Computed values

Formula  Symmetry  Case  Method  Remark  Result  experiment
Ti2CN4  P-3m1  on the lattice of Hf2CN4  r2SCANh+SOC  -  calculated direct band gap 2.241 eV  -
magnesium metagermanate ilmenite  -  -3% strain along the [0001] axis, no transverse cell relaxation  mBEEF  doubtful: the differences between the cells may be largely numerical noise or rounding  calculated direct band gap 5.095 eV  unstrained MgGeO3 (Pbca): optical gap 5.68 eV (polycrystal, 295 K, diffuse reflectance)
YAlPAs  R3m  -  LDA  -  calculated direct band gap 1.417 eV  -
Cd2Zn3STe4  R3m  -  HSE06  -  calculated direct band gap 1.058 eV; mh* (harmonic average over directions) 0.276 mₑ  -
LaGaCO  R-3m  -  PBEsol  -  calculated direct band gap 1.029 eV  -
Zn3CdO2S2  C2  +3% (001) biaxial strain  HSE06  -  calculated direct band gap 2.016 eV; strain energy 10.41 meV/atom; average in-plane normal stress (+ tensile, − compressive) 3.341 GPa  -
CdZnTe2  R3m  -  MS1  -  calculated direct band gap 0.944 eV  -
SnPtS2Se2  P-3m1  (0001)-plane biaxial strain: +2%, cell clamped out of plane  LDA  doubtful: the gap is so narrow that the bands may be crossed or inverted  calculated direct band gap 0.833 eV  -
indium scandium aluminum arsenide In2ScAlAs4  R3m  -  TASK  -  calculated direct band gap 1.857 eV  -
cesium iodide CsI2  C2/m  -  DD-r2SCANH  -  calculated direct band gap 3.239 eV  -
PbGeSi2O8  Immm  -  B3LYP  -  calculated direct band gap 3.400 eV  -
paraelectric barium aluminum oxide  -  -  LDA  -  calculated direct band gap 4.140 eV  BaAl2O4 (P63): optical gap 6.5 eV (roughly, at 10 K, by ultraviolet excitation spectroscopy, on a powder)
Hg3SSe2  I-4m2  -  r2SCAN0  doubtful: the run may have ended in a false, metastable or unconverged electronic or spin state  calculated direct band gap 0.243 eV  -
HgGeF6  R-3m  cell parameters taken from HgHfF6  DD-RSH-CAM  -  calculated direct band gap 8.365 eV  -
cesium potassium bromide CsKBr2  R-3m  at a pressure of 3 GPa  HSE06  -  calculated direct band gap 5.854 eV  -
XeBr2  I4/mmm  -  HSE06+D3  -  calculated direct band gap 3.527 eV  -